DFT results

Crystal, Symmetry, System, Method, Remark, Result, expt.
TiNb₅W₂C₄, No. 6, -, PET-MAD-S 1.6 (machine-learned potential), -, volume per atom 13.5 Å³ per atom, -
GaAlNAs, P3m1, +0.75% uniaxial strain along [0001], AM05, -, DOS within ~0.2 eV of E_F 0.106 states/eV per atom, -
In2GaPAs2, P-4m2, -1% biaxial strain in the (001) plane, HSE06@PBE, -, calculated smallest valence-to-conduction band gap at the same k-point 0.798 eV, -
alpha-trisilicon tetranitride, No. 159, under biaxial strain of -0.75% in the (0001) plane, GFN1-xTB (tight binding), -, strain energy per atom 1.424 meV atom⁻¹; mean in-plane stress (negative in compression) -2.639 GPa, -
beta-quartz-type beryllium difluoride, -, -, DFT-LDA, -, one-third of the trace of the high-frequency dielectric tensor 1.770; orientationally averaged refractive index in the long-wavelength limit 1.330; optical anisotropy Δn (n_e − n_o) 0.002, "BeF2 (amorphous): refractive index 1.275 (visible light, printed wavelength doubtful)"
ordered Ga₀.₇₅Al₀.₂₅As, No. 156, -, GW (G0W0@PBE), -, calculated smallest valence-to-conduction band gap at the same k-point 1.397 eV, "Ga0.75Al0.25As (alloy, F-43m): band gap 1.81 eV (film, 300 K, direct, reflectivity)"
Zr₄GeSb₇, No. 6, "+1.6% (001) biaxial strain, out-of-plane dimension fixed", DFT (r2SCAN), doubtful: two programs disagree under PBEsol, strain energy per atom 8.070 meV atom⁻¹, -
TiNiGe, No. 62, -, DFT (PBEsol), -, volume per atom 13.5 Å³ per atom, -
ε-cobalt monosilicide, -, "[001], [110] shear strain component = +4.5%", DFT (PBE), -, wavenumber of the lowest-lying optical phonon at the Brillouin zone centre (negative if imaginary) 186.1 cm-1, -
BeY2P2S, P-6m2, -, SevenNet-0 (machine-learned potential), -, formation energy from the elements -1.07 eV/atom, -
trigonal tellurium, No. 152, -, DFT (PBE), -, bulk modulus B_0 20 GPa, bulk modulus 23 GPa (measurement temperature between 1 and 300 K)
scandium orthotantalate, No. 36, "+3% strain along the [010] axis, no transverse cell relaxation", SevenNet-0 (machine-learned potential), -, strain energy per atom 4.871 meV atom⁻¹; uniaxial stress (tension positive) 3.981 GPa, -
4Hb-TaSe2, P63/mmc, -3.6% biaxial strain in the (0001) plane, PBE+D3(BJ), -, volume per atom 19.6 Å³ per atom, unstrained TaSe2 (P63/mmc): volume 21.67 Å³/atom (diffraction)
NiPO₃, -, free-standing 2D crystal, hybrid DFT (HSE06), not the ground state, valence band maximum below the vacuum level 8.50 eV, -
Li2Co3Ni3C2, P-4m2, -, RPBE, -, magnetic moment 0.14 μB per atom, -
C-type lanthanum(III) oxide, -, -, DFT (PBEsol), -, wavenumber of the lowest-lying optical phonon at the Brillouin zone centre (negative if imaginary) 75.45 cm-1; one-third of the trace of the high-frequency dielectric tensor 4.341; orientationally averaged refractive index in the long-wavelength limit 2.084; optical anisotropy Δn (n_e − n_o) 0.000, "La2O3 (P-3m1): electronic permittivity 4 (refractive index squared), refractive index 1.89 (at 2000 nm)"
Fe2CoPd, P4/mmm, -, EAM (force field), -, bulk modulus B_0 156 GPa, -
ZrPtS4, P2/m, -, PET-MAD-S 1.6+D3(BJ) (machine-learned potential), -, formation energy from the elements -1.11 eV/atom, -
ordered Ga₀.₅Al₀.₅P, No. 156, uniaxial strain ε = +2% along [1-100], DFT (PBE), -, volume per atom 21.3 Å³ per atom, -
Ni₄CuIn₅, No. 83, -, vdW-DF, -, volume per atom 16.7 Å³ per atom, -
ordered Ta₀.₅Nb₀.₅Re, No. 12, -, DFT (PBEsol), -, formation energy from the elements -0.17 eV/atom, -
NaLaBi, No. 139, -, LAK, doubtful: it includes the strain energy of another functional's geometry, formation energy from the elements -0.51 eV/atom, -
LiMn₂O₃, No. 15, under biaxial strain of +1% in the (100) plane, MACE-MPA-0 (machine-learned potential), not the ground state, volume per atom 10.6 Å³ per atom, -
double perovskite Ba2ScNbO6, Fm-3m, -, DFT (r2SCAN), -, length of lattice vector a 8.245 angstrom; mass density 6.027 g/cm³; average nearest-neighbour interatomic distance 2.195 angstrom, a = 8.234 Å (X-ray powder diffraction)
HfTi3Si2Ge2, Pmmm, -, PET-OMat-S (machine-learned potential), -, formation energy from the elements -0.47 eV/atom, -
Eu₄Ag₃InAs₄, No. 187, -, MACE-MPA-0 (machine-learned potential), -, Hill-averaged shear modulus G_H 18.20 GPa; Young's modulus (Voigt–Reuss–Hill average) 48.66 GPa; elastic modulus C11 87.56 GPa; elastic modulus C12 55.62 GPa; elastic modulus C13 35.10 GPa; elastic modulus C33 51.24 GPa, -
Al2AsBi, P-4m2, -, DFT (PBE), -, wavenumber of the lowest-lying optical phonon at the Brillouin zone centre (negative if imaginary) 54.24 cm-1, -
ordered Ga₀.₄Al₀.₆P₀.₆As₀.₄, No. 8, under biaxial strain of -3% in the (100) plane, DFT (PBE), -, largest Al–ligand distance in the first coordination shell 2.456 angstrom; out-of-plane strain normal to (100) 1.966 %, -
cesium strontium trifluoride, No. 167, -, DFT (PBEsol), -, volume per atom 21.0 Å³ per atom, -
zinc telluride, No. 160, -, bond-order (force field), -, bulk modulus B_0 58 GPa, ZnTe (F-43m): bulk modulus 50 GPa
Hf₂WTiO₈, No. 6, -, revPBE, -, magnetic moment 0.08 μB per atom, -
GeO2, Pa-3, at 3 GPa, PET-OMat-S (machine-learned potential), -, volume per atom 8.9 Å³ per atom, GeO2 (P42/mnm) at ambient pressure: volume 9.20 Å³/atom (diffraction)